DFT results

hybrid DFT (HSE06) gives epsilon-FeSi (space group P213) (remark: doubtful: the step to a band edge, which was taken from another method's bands, may not hold here) a computed band gap of 1.44 eV. As measured, it has a band gap of 0.06 eV (B20, approximate value).
PBE0 predicts that KNbCl6 (space group P2_1) has a computed band gap of 4.04 eV.
HSE03 gives SnSi13 (space group R3) a computed band gap of 1.00 eV.
rev-vdW-DF2 predicts that WMoTe4 (space group C2/m) has a computed band gap of 0.77 eV.
DFT (LDA) predicts that Ti2IrPtSi4 (space group Pm) (under biaxial strain of +3% in the (100) plane) has a computed band gap of 0.00 eV.
HSE06@PBE predicts that Zn2SnSiO6 (space group P2_1/c) has a computed band gap of 4.09 eV.
DFT (LDA) predicts that an isolated sheet of AlSe has a computed band gap of 1.62 eV.
LAK gives monoclinic AgO a computed band gap of 0.17 eV. In the lab, AgO (P21/c) shows a band gap of 1.1 eV (upper end of a quoted experimental range).
HSE06@PBE predicts that alpha-KHF2 (space group I4/mcm) has a computed band gap of 9.11 eV.
DFT (PBEsol) gives HfSiGe2 (space group P-4m2) a computed band gap of 0.00 eV.
DFT (PBEsol) gives C (space group Fd-3m) (at 6 GPa) a computed band gap of 4.09 eV. Measurements on C (diamond, Fd-3m) at ambient pressure find a band gap of 5.33 eV (298 K).
WC predicts that In2Ga2PSb3 (space group Amm2) (+0.8% biaxial strain in the (001) plane) has a computed band gap of 0.00 eV.
rev-vdW-DF2 predicts that Pb4SnSe4Te (space group R3m) (-1.5% biaxial strain in the (0001) plane) (remark: doubtful: the gap is so narrow that the bands may be crossed or inverted) has a computed band gap of 0.05 eV. As measured, unstrained Pb4SnSe4Te (alloy, Fm-3m) has a band gap of 0.14 eV (300 K, handbook value).
hybrid DFT (HSE06) predicts that BAs (space group P6_3/mmc) (at a pressure of 3 GPa) has a computed band gap of 0.00 eV. As measured, BAs (zincblende, F-43m) at ambient pressure has a band gap of 1.82 eV.
HSE06@PBE predicts that SiGe (space group Pmma) has a computed band gap of 0.86 eV. As measured, Si0.5Ge0.5 (alloy, amorphous) has an optical gap of 1.45 eV (film, hydrogenated a-Si,Ge:H, about 50 at.% Ge, glow discharge, Tauc plot).
HSE06@PBE gives alpha-Si3N4 (space group P31c) (uniaxial [0001] strain of -1.2%) a computed band gap of 5.95 eV. Experiment gives unstrained Si3N4 (P31c) an optical gap of 5.6 eV (powder, diffuse reflectance edge).
WC gives A7 Sb (sheared by +2.25% between the [0001] and [1-100] axes) a computed band gap of 0.00 eV. Measurements on unstrained Sb (amorphous) find a band gap of 0.1 eV.
B3LYP gives Au5HCl4 (space group I4/mmm) a computed band gap of 1.23 eV.
HSE06+SOC gives ZrTe2 (space group P-3m1) a computed band gap of 0.00 eV.
RPBE predicts that SrCo2CO (space group Fmmm) has a computed band gap of 0.00 eV.
HSEsol predicts that KBiTi2O6 (space group P4/mmm) (at a pressure of 10 GPa) has a computed band gap of 3.44 eV. When K0.5Bi0.5TiO3 (alloy, P4mm) at ambient pressure is measured, the optical gap is 3.01 eV (ceramic, direct-gap Tauc plot, UV-visible Tauc plot).
HSE06@PBE predicts that InGa3S4 (space group P3m1) (+2% biaxial strain in the (0001) plane) has a computed band gap of 1.74 eV.
rSCAN gives Si7C6Ge (space group R3m) a computed band gap of 0.00 eV.
HSE06@PBE gives CsRbCa2I6 (space group P4/mmm) a computed band gap of 4.53 eV.